DFT results

Within HISS, a sheet of SnZnS2 (P63mc) (1 layer) is found to have a computed band gap of 1.7 eV.
a rhombohedral InSbSe2(11-20) slab (R-3m) (film thickness 18.7 Å) was studied in GGA-PBEsol, where its computed band gap equals 0.0 eV.
Within HSE06 hybrid DFT, a tetragonal ScW(101) slab (P4/nmm) (film thickness 11.8 Å) is found to have a computed band gap of 0.0 eV.
Within DFT-LDA, a tetragonal BeH2(110) slab (I-42d) (film thickness 5.6 Å) is found to have a computed band gap of 5.0 eV.
As measured, bulk GdCrO3 (Pnma) has a band gap of 3.21 eV (powder, UV-Vis diffuse reflectance). a perovskite GdCrO3(100) slab (film thickness 11.0 Å) was studied in HISS (remark: not the ground state), where its computed band gap equals 4.2 eV.
Within r2SCAN meta-GGA, an orthorhombic CoPt2Cu4(010) slab (Immm) (film thickness 9.0 Å) is found to have a computed band gap of 0.0 eV.
orthorhombic FeMn6Pd (Pmm2) was studied in PBEsol+DMFT, where its computed band gap equals 0.0 eV.
Within HSE06 hybrid DFT, a tetragonal WCoPt2(100) slab (I4/mmm) (film thickness 5.7 Å) is found to have a computed band gap of 0.0 eV.